GFN1-xTB (tight binding) gives W2MoSnS8 (P-6m2, #187) (remark: doubtful: it relaxed to a cell whose proportions differ from the given one's by over 8%) a lowest optical-branch frequency at the BZ center (negative for an imaginary mode) of 11.60 cm^-1. In experiments on unstrained SiO2 (P42/mnm), the optical gap is 8.75 eV (single crystal, 290 K, optical absorption threshold). GW (G0W0@PBE) gives rutile-type SiO2 (+3% uniaxial strain along [100], other dimensions held) a calculated band-gap energy of 7.46 eV. HSE06 hybrid DFT predicts that KFeTe2 (C2/c, #15) (+3% biaxial strain in the (010) plane, other dimensions held) has a net spin moment of 0.00 μB/atom. DFT (PBE) gives Pt4GeSi3 (Pm) (-1.2% uniaxial strain along [100]) a calculated band-gap energy of 0.00 eV. MACE-MPA-0 (machine-learned potential) gives Ba2TiTaO6 (P4/mmm) a stiffness matrix element C44 of 88.73 GPa. TPSS gives CaSn (Cmcm, #63) (+2% uniaxial strain along [001]) (remark: doubtful) a mean magnitude of the group velocity on the Fermi surface of 3.995 10⁵ m/s. DFT-LDA gives MgCd2SSe2 (Imm2, #44) an E_f of -0.81 eV per atom. HSE06 hybrid DFT predicts that Pb2SnTiO6 (Fm-3m, #225) (at 3 GPa) has a calculated lowest direct band-gap energy E_dir of 4.270 eV. In the lab, AlN (P63mc) shows a volume of 10.43 Å³/atom (diffraction). SevenNet-0 (machine-learned potential) gives wurtzite AlN (P63mc) an average volume per atom of 10.6 Å³/atom. DFT (PBEsol) predicts that AgCuAs2S2 (Pmn21) (-1.5% uniaxial strain along [100]) has a lattice parameter a of 3.752 Å, a b-axis length of 11.71 Å, a c-axis length of 5.641 Å, a density of 5.167 g/cc, a ⟨dNN⟩ of 2.299 Å and a smallest first-neighbour distance of silver of 2.464 Å. DFT (PBEsol) gives CdInAlO4 (R3m) (+1.6% biaxial strain in the (11-20) plane, other dimensions held) an effective mass of electrons of 0.20 m₀. In experiments on Rh2P (Fm-3m), the volume is 13.90 Å³/atom (diffraction). DFT (PBE) predicts that Rh2P (Fm-3m, #225) has an average volume per atom of 14.2 Å³/atom. When HgSe (F-43m) is measured, the volume is 27.98 Å³/atom (diffraction). PET-OMat-S (machine-learned potential) gives cinnabar-type HgSe an average volume per atom of 29.3 Å³/atom. DFT (PBE) predicts that Hf3Al3C5 (P63/mmc, #194) (at 4 GPa) has a volume strain εV of -1.885 %. DFT (PBEsol) predicts that ordered Ga0.5Al0.5N (P4/mmm, #123) (-1.6% biaxial strain in the (001) plane) has a strain energy per atom of 6.459 meV/atom and an average in-plane stress (σxx + σyy)/2 (tensile > 0) of -7.463 GPa. DFT-LDA predicts that Cd2Bi2Te5 (P-3m1) (+1.5% uniaxial strain along [1-100], other dimensions held) (remark: doubtful) has a near-Fermi-level density of states (DOS, window half-width ≈ 0.2 eV) of 0.070 states/eV per atom. DFT (PBEsol) gives TiNiCu2Al8 (P422, #89) (+2.4% biaxial strain in the (110) plane, other dimensions held) a near-Fermi-level density of states (DOS, window half-width ≈ 0.4 eV) of 0.460 states/eV per atom, a strain energy per atom of 11.24 meV/atom and an average in-plane stress (σxx + σyy)/2 (tensile > 0) of 4.772 GPa. rev-vdW-DF2 gives CuSnAl2S5 (P3m1, #156) an average volume per atom of 18.5 Å³/atom. PBEsol+D3(BJ) predicts that In2GaAs3 (P3m1, #156) (remark: doubtful: it includes the strain energy of another functional's geometry) has an E_f of -0.13 eV per atom. r2SCAN meta-GGA gives NiSi (Pmmn, #59) a Fermi-level density of states of 0.248 states/eV per atom, a mean magnitude of the group velocity on the Fermi surface of 5.928 10⁵ m/s and a ΔE (vs. Pnma phase) of 61.23 meV/atom. r2SCAN+D3(BJ) gives a two-dimensional crystal of ordered InSbS0.5Te2.5 (remark: doubtful: it includes the strain energy of another functional's geometry) an E_f of -0.23 eV per atom. DFT-LDA gives CsNC (Amm2, #38) an average volume per atom of 22.7 Å³/atom. DFT-LDA predicts that SnHfO4 (F-43m, #216) has an average volume per atom of 28.8 Å³/atom. DFT (PBEsol) gives CrVBi2 (P-3m1, #164) (+1.6% biaxial strain in the (0001) plane, other dimensions held) a ⟨dNN⟩ of 2.821 Å, a smallest first-neighbour distance of bismuth of 2.816 Å and a longest Bi bond length in the first coordination shell of 2.838 Å. Tersoff (force field) predicts that GeSi3 (Pmc21) has an average volume per atom of 20.6 Å³/atom. RPBE gives ZrGeO4 (Pmma, #51) an effective mass of electrons of 0.45 m₀. DFT-LDA gives GaSb (I-4m2, #119) (at 1 GPa) a near-Fermi-level density of states (DOS, window half-width ≈ 0.2 eV) of 0.390 states/eV per atom and a mean magnitude of the group velocity on the Fermi surface of 11.96 10⁵ m/s. DFT (PBEsol) gives VSi (Amm2, #38) (+1% uniaxial strain along [001], other dimensions held) a near-Fermi-level density of states (DOS, window half-width ≈ 0.2 eV) of 0.556 states/eV per atom and a mean magnitude of the group velocity on the Fermi surface of 4.428 10⁵ m/s. LAK gives ordered TaGe0.5Si1.5 (Amm2, #38) a near-Fermi-level density of states (DOS, window half-width ≈ 0.2 eV) of 0.255 states/eV per atom. DFT (PBE) gives MoCrB8 (C2/m) (at 6 GPa) a lattice parameter a of 7.420 Å, a b-axis length of 2.885 Å, a c-axis length of 7.397 Å, a density of 4.971 g/cc, a ⟨dNN⟩ of 1.821 Å and a smallest first-neighbour distance of molybdenum of 2.165 Å. DFT-LDA gives PtNi3Ge2Si2 (Pm, #6) (+1% uniaxial strain along [010]) a near-Fermi-level density of states (DOS, window half-width ≈ 0.4 eV) of 0.299 states/eV per atom. DFT (PBE) predicts that SrPbTi2O6 (P4/mmm) (+0.75% biaxial strain in the (001) plane) has an average volume per atom of 12.4 Å³/atom.